Simulation summary

## monoclinic HfSnSe4 in P2/m, No. 10, constrained to the HfTiSe4 lattice
r2SCAN+D3(BJ) results
computed energy gap: 0.00 eV

## rhombohedral Sc2GaAl2N5 in R3m, No. 160, constrained to the Sc2InAl2N5 lattice
GW (G0W0 from r2SCAN) results
computed energy gap: 1.91 eV

## rhombohedral KLi2P in R3m, No. 160
M08-HX results
computed energy gap: 2.42 eV

## monoclinic MgOBr in C2/m, No. 12
LDA results
computed energy gap: 1.62 eV

## monoclinic AcCuF6 in C2/m, No. 12
SCAN+rVV10 results
computed energy gap: 2.14 eV

## triclinic H2InI5 in P1, No. 1
evGW0@r2SCAN results
computed energy gap: 4.55 eV

## tetragonal Ca2CuInS4 in I-42m, No. 121
DD-r2SCANH results
computed energy gap: 2.57 eV

## monoclinic Ga2SSe2 in Cm, No. 8
HSE06 results
computed energy gap: 1.59 eV

## cubic BaSnF6 in Fm-3m, No. 225, -1.6% (001) biaxial strain
DD-r2SCANH+SOC results
remark: doubtful: the k-points may have missed a band edge, or a crossing of bands
computed energy gap: 12.64 eV

## tetragonal ZnAl2Te4 in P-42m, No. 111
B3LYP results
computed energy gap: 2.70 eV

## LiMgN in Pnma
HSE12 results
computed energy gap: 3.84 eV
experiment: LiMgN (alloy, Fm-3m): band gap = 3.3 eV

## tetragonal YPbO2Cl in I4mm, No. 107, constrained to the LaPbO2Cl lattice
MVS results
computed energy gap: 3.73 eV

## tetragonal Al2PBi in I-42d, No. 122, +1.5% strain applied along the [001] axis
HLE17 results
computed energy gap: 1.35 eV

## D022 VPd3, +2% (001) biaxial strain
HSE06 results
computed energy gap: 0.00 eV

## tetragonal ScCuTe2 in P-421m, No. 113
GW (G0W0 from r2SCAN) results
computed energy gap: 0.98 eV

## cubic NaLi2Sb in Fm-3m, No. 225
vdW-DF-cx results
computed energy gap: 0.81 eV

## triclinic Zn2SnSiAs3P in P1, No. 1
LDA results
computed energy gap: 0.61 eV

## cubic BeO2 in Pa-3, No. 205, -1% (001) biaxial strain
rMS-RPBEl results
computed energy gap: 4.44 eV

## kesterite CuAgZnSnS4
r2SCAN+D3(BJ)-ATM results
computed energy gap: 0.37 eV
experiment: CuAgZnSnS4 (I-4): band gap = 1.57 eV (film, reflectance)

## orthorhombic Rb2GeClBr3 in Immm, No. 71
HSE06 results
computed energy gap: 1.83 eV

## hexagonal NbCd2 in P6/mmm, No. 191
PBEsol results
computed energy gap: 0.00 eV

## rock salt GaN, +4.5% (110) biaxial strain
HISS results
computed energy gap: 1.74 eV
experiment: unstrained GaN (wurtzite, P63mc): band gap = 3.42 eV (300 K)

## rhombohedral LuInB2O6 in R-3, No. 148
r²SCAN results
computed energy gap: 4.50 eV

## KTaAs2 in I-42d, +1.6% biaxial strain in the (001) plane, other dimensions held
GW (G0W0 from HSE06) results
computed energy gap: 1.08 eV